{"formula": "CSi₄Sn", "sg": "Imm2", "case": "-1.2% biaxial strain in the (001) plane", "xc": "PET-OMAD-S (machine-learned potential)", "volume [Å³ per atom]": 18.1}
{"formula": "NiO₂Zn", "sg": "Pmmm", "xc": "rigid-ion Morse (force field)", "volume [Å³ per atom]": 9.1}
{"formula": "Lu₂SbTe", "sg": "Fd3̄m", "xc": "PET-MAD-S 1.6 (machine-learned potential)", "volume [Å³ per atom]": 27.3}
{"formula": "Ba₄Hf₃O₁₂Ti", "sg": "Amm2", "xc": "DFT-PBEsol", "volume [Å³ per atom]": 13.9}
{"formula": "PtW₈", "sg": "I4/mmm", "case": "at 4 GPa", "xc": "DFT-PBEsol", "volume [Å³ per atom]": 15.5}
{"formula": "Ag₃Pt₄Sn", "sg": "I4/mmm", "xc": "DFT-r2SCAN", "volume [Å³ per atom]": 16.5}
{"formula": "As₃Cd₂PPbSn", "sg": "P1", "case": "+3% biaxial strain in the (001) plane", "xc": "DFT-PBEsol", "volume [Å³ per atom]": 28.6}
{"formula": "Ca₄I₂PbSe", "sg": "P2/m", "xc": "DFT-r2SCAN", "volume [Å³ per atom]": 33.6}
{"formula": "AlMgScTe₄", "sg": "I4̄", "case": "-0.5% uniaxial strain along [110]", "xc": "DFT-r2SCAN", "volume [Å³ per atom]": 34.8}
{"formula": "TaNbAu8Ag2", "sg": "P4/mmm", "case": "-1.5% uniaxial strain along [001]", "xc": "DFT-r2SCAN", "volume [Å³ per atom]": 17.4}
{"formula": "Ag₄O₅Te", "sg": "I4/m", "xc": "PET-OMAD-S (machine-learned potential)", "volume [Å³ per atom]": 13.6}
{"formula": "AuCu2GeTe4", "sg": "I-42m", "case": "+3% biaxial strain in the (001) plane", "xc": "DFT-PBEsol", "volume [Å³ per atom]": 27.2}
{"formula": "V5Ru3", "sg": "P4/mmm", "case": "+0.75% biaxial strain in the (001) plane", "xc": "rVV10", "volume [Å³ per atom]": 13.8}
{"formula": "β-magnesium molybdate", "xc": "DFT-r2SCAN", "volume [Å³ per atom]": 13.3, "expt.": "volume 13.23 Å³/atom (293 K, diffraction)"}
{"formula": "MgPd2Zn", "sg": "P4/mmm", "case": "P4/mmm order with 67% unlike pairs", "xc": "DFT-PBEsol", "volume [Å³ per atom]": 14.4}
{"formula": "PbSSrTe", "sg": "R3m", "xc": "DFT-HSE06", "volume [Å³ per atom]": 31.5}